First-principles data

Cu3Sn, (0001) film, about 8 Å thick, with Sb for the outermost Sn by AM05 -> calculated band gap 0.00 eV
Li3TaO4 (space group C2/m) by r²SCAN+D3(BJ)-ATM -> calculated band gap 3.14 eV; vs lab value: Li3TaO4 (alloy, Fm-3m): band gap = 4.65 eV
SiTe (space group P-3m1), sheet, 4 layers by HSE03+SOC -> calculated band gap 0.00 eV; vs lab value: bulk SiTe (amorphous): optical gap = 1.24 eV (mobility edge to mobility edge transition, pump-probe reflectivity)
CuGa2Te4 (space group I-42m), (101) surface, 5.2 Å film by HISS -> calculated band gap 0.00 eV
BaFeRhAs2 (space group I-4m2) by HSE12 -> calculated band gap 0.00 eV
Y4RuNi3(110) surface (space group P4/mmm), 11.8 Å thick layer by hybrid DFT (HSE06) -> calculated band gap 0.00 eV
Ag2HgGeTeSSe2 (space group P1) by hybrid DFT (HSE06) -> calculated band gap 0.58 eV
GeO (space group Pmn21), sheet, 2 layers by hybrid DFT (HSE06) -> calculated band gap 2.73 eV